DFT results

- CrB-type nickel monoboride: r²SCAN+rVV10 E_form -0.26 eV per atom; vs experimental value: formation enthalpy = -46 kJ/mol (quoted from thermochemical reference data)
- Na2LiAlH6 (space group Fm-3m): r²SCAN mean atomic volume 9.7 Å^3/atom
- LiNbO3-type ZnTiO3 (space group R3c), wavelength: 1550: crystal optics for second-harmonic generation (r²SCAN's bands, shifted to HSE06's gap) Poynting-vector walk-off ρ (optimal PM direction, λ = 1550 nm) 3.1 deg, birefringence at 1550 nm 0.123, short-wavelength phase-matching limit of the SHG output 398 nm
- Cu2MnHfS4 (space group Pm, No. 6): r²SCAN+rVV10 maximum local magnetic moment 4.15 μ_B, saturation magnetisation μ_0M_s 0.00 T, energy change from FM to the most stable non-FM ordering -31 meV per magnetic atom
- ScNiSi (space group Pnma, No. 62): r²SCAN+rVV10 mean atomic volume 14.6 Å^3/atom; vs experimental value: volume = 14.81 Å³/atom (diffraction)
- MgGa (space group Pmma, No. 51): r²SCAN solar absorptance αs (flat surface) 17 %, −ε′/ε″ (250 nm) 3.27, R at 250 nm 83 %, visible light transmittance of a film 10 nm thick 19 %, polarization-dependent reflectance difference (250 nm) 6 points
- CaMg3Ni2H8 (space group C2/c, No. 15): r²SCAN+rVV10 magnetic moment 0.00 Bohr magnetons per atom
- Mg2Rh4TlPb (space group P4/mmm): r²SCAN mean atomic volume 16.2 Å^3/atom